Computed values

compound & space group & system & theory & remark & result & lab value \\
\hline
BInSb₂ & No. 156 & - & PET-MAD-S 1.6 (machine-learned potential) & - & C44 27.30 GPa; Poisson's ratio ν_H in the Hill approximation 0.278; Vickers hardness predicted by an empirical model 4.222 GPa; longitudinal sound velocity v_l (polycrystalline) 3.893 km s⁻¹; polycrystalline transverse sound velocity 2.157 km s⁻¹; Debye temperature (elastic) 243.1 K & - \\
BrCs₂GeI₅ & No. 107 & - & PET-OMAD-S (machine-learned potential) & - & volume per atom 39.1 Å3/atom & - \\
CO2 & P6422 & - & PBE & doubtful: it includes the strain energy of another functional's geometry & formation energy from the elements -0.56 eV per atom & - \\
As₂BGa & No. 115 & on the lattice of GaBP2 & PBEsol & - & bulk modulus K 171 GPa & - \\
MgO₄Sn₂ & No. 12 & - & LDA & - & crystal density 5.956 g/cm^3; average nearest-neighbor distance 2.036 Å; lattice parameter a 13.03 Å; length of lattice vector b 3.124 Å; c 10.14 Å; interaxial angle β in the conventional cell 118.3 ° & - \\
HfO₅W & No. 31 & +1% biaxial strain in the (010) plane & PET-OMat-S (machine-learned potential) & doubtful & volume per atom 14.8 Å3/atom & - \\
C₅HfTa₂W₂ & No. 44 & -1.2% uniaxial strain along [010] & SevenNet-l3i5 (machine-learned potential) & - & volume per atom 11.1 Å3/atom & - \\
L21 Co₂GeZn & - & - & r2SCAN & - & lowest ω_opt(Γ) (< 0 if imaginary) 202.1 cm^-1 & - \\
Si₄Ti₃Zr & No. 25 & - & PBE & - & volume per atom 15.8 Å3/atom & - \\
MoO₆Re & No. 99 & +3% uniaxial strain along [100] & PBEsol & - & c 3.787 Å; crystal density 5.766 g/cm^3; average nearest-neighbor distance 1.854 Å; shortest O nearest-neighbour distance 1.812 Å; longest O–neighbour distance in the first coordination sphere 1.975 Å; mean transverse strain ε_trans -1.066 % & - \\
monoclinic NaOH & P21/m & +0.75% biaxial strain in the (010) plane & HSE06@PBE & - & calculated E_g^dir 4.790 eV & - \\
fcc nickel & - & -0.5% biaxial strain in the (111) plane & MACE-MPA-0 (machine-learned potential) & - & E_strained − E_unstrained 0.772 meV/atom; avg. in-plane stress (+ = tension) -2.287 GPa & - \\
dhcp copper & - & - & PBEsol & - & crystal density 9.290 g/cm^3; average nearest-neighbor distance 2.521 Å; lattice parameter a 2.526 Å; c 8.223 Å; average nearest-neighbor distance at the 12-coordinate Cu site 2.523 Å & Cu (fcc, Fm-3m): density = 8890 kg/m³, or 8.89 g/cm³ \\
carbon & No. 148 & - & PBEsol & - & volume per atom 5.6 Å3/atom & C (Fd-3m): volume = 5.67 Å³/atom (303 K, diffraction) \\
cubic LaAlO3 & Pm-3m & - & r2SCAN & - & volume per atom 10.8 Å3/atom & volume = 11.11 Å³/atom (diffraction) \\
PtS₄Sn & - & 2D form, +3.6% biaxial strain in its plane & HSE06@PBE & - & IP 6.88 eV & - \\